{"compound": "epitaxial W strained to the in-plane lattice of Rh(111)", "system": "2 ML thick", "method": "r2SCAN+rVV10", "remark": "the slab's magnetism may be an artefact", "work function [eV]": 5.58, "minimum interatomic distance between the first monolayer and substrate Rh [Å]": 2.66, "net Bader charge per atom of the first layer [e]": 0.36, "absolute Hirshfeld spin moment per atom of the top layer [μB]": 0.00, "top-layer d-band center, ε_d − E_F [eV]": 0.14}
{"compound": "gas-phase reaction MnF3 → MnF2 + F", "method": "ωB97M-V//PBE0-D3(BJ)", "ΔH_diss(298 K) of the bond [kJ mol⁻¹]": 308.7, "free energy change ΔG for the reaction at 298 K, 1 bar [kJ mol⁻¹]": 274, "free energy change ΔG for the reaction at 500 K, 1 bar [kJ mol⁻¹]": 251, "free energy change ΔG for the reaction at 700 K, 1 bar [kJ mol⁻¹]": 228}
{"compound": "rocksalt MgO", "system": "interstitial nickel (Ni_i), uncharged defects, concentration 1×10^20 cm^-3", "method": "PBEsol (partly with r2SCAN force constants) + T-matrix and Boltzmann transport", "remark": "the same calculation in r2SCAN missed its lab check; rough, as an atom is too loosely held to be harmonic", "lattice thermal conductivity κ_L at 200 K [W/m-K]": 35.3, "lattice thermal conductivity κ_L at 400 K [W/m-K]": 24.5, "lattice thermal conductivity κ_L at 600 K [W/m-K]": 17.6}
{"compound": "step from cyclo[CH(O)CHCHCHCHCH]* and O* (initial state) to cyclo[CCH(O)CHCHCHCH]* and OH* (final state) on the Ru(10-11) facet", "method": "harmonic transition-state theory on optB88-vdW//rev-vdW-DF2", "remark": "the same calculation in rev-vdW-DF2 missed its lab check on barriers", "log10(k_f/s⁻¹) at 200 °C, per site at unit coverages": -2.9, "log10(k_f/s⁻¹) at 300 °C, per site at unit coverages": -0.1, "log10(k_f/s⁻¹) at 400 °C, per site at unit coverages": 1.8, "log10 of the backward rate constant in site⁻¹ s⁻¹ at 300 °C and unit coverages": 5.5}
{"compound": "3C-SiC", "space_group": "F-43m, No. 216", "system": "interstitial chlorine (Cl_i), charge state +1", "method": "HSE06 (partly with r2SCAN force constants) + T-matrix", "remark": "not checked against measurements; the defect's scattering is probably a little low; a weak resonance can come from the cell's size; from a small supercell, whose images affect the defect strongly", "phonon frequency at the scattering resonance [THz]": 4.6}
{"compound": "Ta2N", "space_group": "P-31m, No. 162", "method": "RPBE on rescaled r2SCAN geometries", "enthalpy of formation [eV/atom]": -0.78, "experiment": "formation enthalpy = -0.9352 eV/atom (298.15 K, combustion bomb calorimetry)"}
{"compound": "magnesium replacing ruthenium at a Σ5 (310)[001] symmetrical tilt boundary in CsCl-structured RuAl", "system": "solute concentration per unit boundary area: 3.55 nm⁻²", "method": "PBEsol + Landauer transport", "remark": "the same calculation in r2SCAN missed its lab check on pure metals' clean boundaries; may not be converged", "RA_doped − RA_clean [fΩ m²]": -0.21, "resistance-area product [fΩ m²]": 2.04, "mean electron reflection probability [%]": 72.8, "G/A (Landauer) [×10¹⁵ S/m²]": 0.3575}
{"compound": "In2O3 (cubic, Ia-3) with a substitutional Ga content of 9.5×10²⁰/cm³ (3.12% of In lattice sites)", "system": "charge-neutral periodic doping, site bonded to 6 oxygen atoms, cell fixed to the undoped r2SCAN lattice, dopant site symmetry -3, no spin-orbit interaction", "method": "HSE06 on r2SCAN geometries", "remark": "not checked against measurements; another form is close in energy, and other methods may prefer it", "ΔE_V on doping (host-core aligned) [eV]": 0.016, "VBM spectral weight [%]": 97, "proportion of the VBM wavefunction residing on Ga [%]": 0.2, "conduction-band shift ΔE_c relative to the undoped crystal, aligned at the host cores [eV]": -0.012, "fraction of spectral weight preserved at the conduction band edge [%]": 100, "projection of the CBM state onto Ga [%]": 1.7}
{"compound": "the reaction AlCpCl2* → AlCl2* + (Cp)* on Al/Sc-terminated Al3Sc(111)", "method": "RPBE//rev-vdW-DF2", "remark": "this method puts whole depositions too far uphill", "ΔE_r (each adsorbed species calculated separately) [eV]": -0.74}
{"compound": "pristine Cu(111)", "system": "reaction SiMe2(tBu)(NMe2) → C8H20NSi* + H* (by C-H scission; SiMe2(tBu)(NMe2) = (tert-butyl)(dimethylamino)dimethylsilane), 0.88 nm² of surface per supercell", "method": "rev-vdW-DF2//r2SCAN+rVV10", "remark": "r2SCAN+rVV10 missed its lab check on barriers", "reaction barrier from the adsorbed state [eV]": 0.92, "transition-state energy relative to the separated reactants [eV]": 0.24}
{"compound": "pristine W(110)", "system": "reaction MoO2Cl2 → MoO2Cl* + Cl* at a full inhibitor layer of pyridine (bound by pyridine → C5H4N* + ½ H2; 4.7 per nm²), cell footprint 1.48 nm², gas pressure set to 10 Pa", "method": "transition-state theory on r2SCAN+rVV10", "remark": "not checked against measurements; from a constrained structure, not a true saddle; the adsorbed precursor is ionized, so this holds only at about one per cell; the inhibitors move aside, over an unknown barrier; the top may be a constrained point on the way into the layer; with estimated vibrations", "log10 A (s⁻¹), reaction from the adsorbed state, 400 °C": 12.0, "log10 of the rate constant from the adsorbed state in s⁻¹ at 400 °C": 3.8}
{"compound": "amorphous mixed oxide of indium, gallium and zinc in the atomic proportions 5:1:6", "system": "In atom (bonded to 5 O; 3.91 Å from the defect) at an O vacancy holding one H (charge +1; as H on metal; the missing O was bonded to 2 In and 2 Zn; nearest metals Zn at 1.9 Å, In at 2.0 Å, In at 2.2 Å, Zn at 2.4 Å and Zn at 3.0 Å)", "method": "LAK on r2SCAN geometries", "remark": "such values missed their lab check, which had only other elements; a learned potential made the glass", "C_Q (e²qQ/h) of ¹¹⁵In [MHz]": -316}
{"compound": "indium zinc oxide (amorphous, 5 In per 1 Zn)", "system": "O atom (bonded to 3 In; 3.65 Å from the defect) at interstitial H (charge -1; as H on metal; nearest metals In at 1.9 Å, In at 2.0 Å, In at 2.7 Å, In at 2.9 Å and In at 3.4 Å)", "method": "r2SCAN", "remark": "not checked against measurements; a learned potential made the glass; usually not the lowest form at this charge; includes a lasting rearrangement of the glass; without the cell's charged background, about 0.2 eV higher per unit of positive charge; with the core hole its sign may differ", "initial-state O 1s core-level shift (CLS) from the mean O binding energy in the defect-free film [eV]": -0.32, "initial-state chemical shift of the O 1s XPS binding energy from the same atom's defect-free value [eV]": 0.12}
{"compound": "NiSi", "space_group": "Pnma, No. 62", "system": "isolated [010] nanowire with a diameter of 0.43 nm, made, modeled as a periodic Ni2Si2 cell of 4 atoms", "method": "r2SCAN", "broadened density of states at the Fermi level (E_F in the band gap) [states/(eV atom)]": 0.0024}
{"compound": "removal of one hydrogen atom from an isolated V(O)H molecule to leave VO", "method": "CCSD(T)//ωB97X-D3(BJ)", "remark": "not checked against measurements; some of this molecule's thresholds have a large triples correction", "D_0 [eV]": 2.51}
{"compound": "CHNH2* → CHNH* + H* on Hf/N-terminated HfN(100)", "method": "harmonic transition-state theory on optB88-vdW//rev-vdW-DF2", "remark": "the same calculation in rev-vdW-DF2 missed its lab check on barriers", "log10 of the rate constant of the forward reaction in s⁻¹ at 200 °C": 9.4, "log10 of the rate constant of the forward reaction in s⁻¹ at 300 °C": 10.0, "log10 of the rate constant of the forward reaction in s⁻¹ at 400 °C": 10.5}